Q: What does the RPA on the bulk modulus (on r2SCAN's orbitals) give for C14 WBe2 in P63/mmc?
A: The RPA bulk modulus is 227 GPa.

Task: estimate the vdW-DF3-opt2 result for Ga$_2$Se$_5$ in C2, no. 5.
Answer: net magnetic moment μ 0.0 μB/atom

Task: estimate the r2SCAN+rVV10 result for anti-Ruddlesden-Popper Ca$_4$Sb$_2$O.
Answer: shear modulus μ 38 GPa and elastic modulus (E) 92.7 GPa

Q: What does r²SCAN give for Zr$_2$IrAl$_3$ in R$\bar{3}$m, no. 166?
A: The net magnetic moment μ is 0.0 μB/atom.

Task: estimate the GGA-PBEsol result for Ti3Tc2Sn in P-3m1.
Answer: incompressibility 180 GPa

Task: estimate the r²SCAN result for HfGeO$_4$ in I4$_1$/amd, no. 141.
Answer: ΔE$_f$ -2.8 eV/atom

Task: estimate the r²SCAN result for the (001) surface of Sc3Ni3Al in Cmcm (no spin).
Answer: E$_{surf}$ 1.6 J m-2

Task: estimate the HSE06 result for Rb2BaCl6 in P-1.
Answer: calculated minimum direct band gap 3.90 eV

Q: What does AMSET (on r2SCAN's bands) give for Ga$_4$SbAs$_3$ in P$\bar{4}$3m, no. 215?
A: The μ$_n$ in the cell is 11874 cm²/Vs and the hole mobility in the cell is 393.2 cm²/Vs.

Task: estimate the r²SCAN result for AgPtO$_2$ in P2/m, no. 10.
Answer: ΔE$_f$ -0.5 eV/atom

Task: estimate the r²SCAN result for SmVSb$_3$ in Pbcm, no. 57.
Answer: shear modulus μ 43 GPa and elastic modulus (E) 107 GPa

Q: What does r2SCAN+rVV10 give for half-Heusler TiPtSn?
A: The volume is 20 Å³/atom.
In the lab, TiPtSn (F-43m) shows a volume of 19.48 Å³/atom (diffraction).

Q: What does r2SCAN+U+rVV10 give for Pr$_2$CuFeO$_6$ in P2$_1$/c, no. 14?
A: The ΔE$_f$ is -2.5 eV/atom.

Task: estimate the r²SCAN result for CaV$_2$O$_6$ in C2/m, no. 12.
Answer: incompressibility 61 GPa
As measured, it has a bulk modulus of 49.1 GPa (powder, high-pressure synchrotron X-ray diffraction).

Q: What does r2SCAN+rVV10 give for PbGa$_2$GeS$_6$ in Fdd2, no. 43?
A: The calculated band gap is 1.8 eV.
When PbGa2GeS6 (Fdd2) is measured, the band gap is 2.37 eV.

Q: What does r²SCAN give for NaLa$_2$RuO$_6$ in P2$_1$/c, no. 14?
A: The volume is 13 Å³/atom.
Measurements on NaLa2RuO6 (P21/c) find a volume of 13.24 Å³/atom (diffraction).

Task: estimate the r²SCAN result for V3Zn in Pm-3n.
Answer: ρ$_{calc}$ 6.57 g/cm3, decomposition energy (negative if stable) 27 meV per atom, cohesive energy (E$_{coh}$) 3.89 eV/atom and DOS(E$_F$) 1.12 per eV per atom

Task: estimate the the RPA on a reaction (on r2SCAN's orbitals, with some energies from r2SCAN) result for Na4LiH5 in Immm (remark: from its rivals).
Answer: average H$_2$ desorption energy for complete release (RPA) 1.41 eV per molecule

Task: estimate the r²SCAN result for K$_2$P$_2$S$_6$ in Immm, no. 71.
Answer: volume 27 Å³/atom

Q: What does r²SCAN give for CuCrZrSe$_4$ in P4$_1$22, no. 91?
A: The maximum local moment m$_{max}$ is 2.92 Bohr magnetons, the μ_0M_s is 0.00 T and the E(lowest non-FM order) − E(FM) is -1 meV per magnetic atom.

Q: What does derived from r2SCAN and from the RPA on formation and cohesion (on r2SCAN's orbitals) give for K$_2$AsS$_3$ in C2/m, no. 12?
A: The −ΔH$_f$/V from the RPA is 4.97 kJ/cm³.

Task: estimate the r²SCAN result for FeNi$_4$ in P4/mmm, no. 123.
Answer: shear modulus μ 104 GPa and elastic modulus (E) 269 GPa

Task: estimate the the RPA on the spins' coupling (on r2SCAN+U's orbitals) result for FeAs$_2$O$_6$ in P$\bar{3}$1m, no. 162 (remark: too small to rank the orders).
Answer: energy of antiparallel relative to parallel spins in the random phase approximation -3 meV per magnetic atom

Q: What does r2SCAN0 give for antifluorite Mg2Ge in Fm-3m?
A: The ΔE$_f$ is -0.4 eV/atom.
Measurements on Mg2Ge (Fm-3m) find a formation enthalpy of -115 kJ/mol (CaF2 type (C1), 298 K).